Calculated properties

| Crystal | Symmetry | Theory | Remark | Volume per atom [Å3/atom] | experimental value |
|---|---|---|---|---|---|
| Tl4Nb2S11 | P-1 | DFT-PBEsol | - | 24.9 | volume = 25.44 Å³/atom (diffraction) |
| Zn2In2S5 | R3m | SCAN | - | 22.0 | volume = 22.00 Å³/atom (diffraction) |
| LiNb3O8 | P2_1/c, no. 14 | DFT (LDA) | - | 11.0 | volume = 11.39 Å³/atom (diffraction) |
| alpha-TeO2 | - | DFT (r2SCAN) | - | 15.0 | volume = 14.70 Å³/atom (diffraction) |
| Sr2(VO)3(SeO3)5 | Pnma, no. 62 | revPBE | it relaxed far from the starting structure | 16.4 | volume = 14.57 Å³/atom (293 K, diffraction) |
| LaTi2Al20 | Fd-3m, no. 227 | RPBE | - | 17.8 | volume = 17.52 Å³/atom (298 K, diffraction) |
| zircon TbVO4 | - | r2SCAN, at 300 K with vibrations | - | 13.5 | volume = 13.58 Å³/atom (diffraction) |
| CsCl-type TiFe | - | rev-vdW-DF2 | - | 12.6 | volume = 13.18 Å³/atom (diffraction) |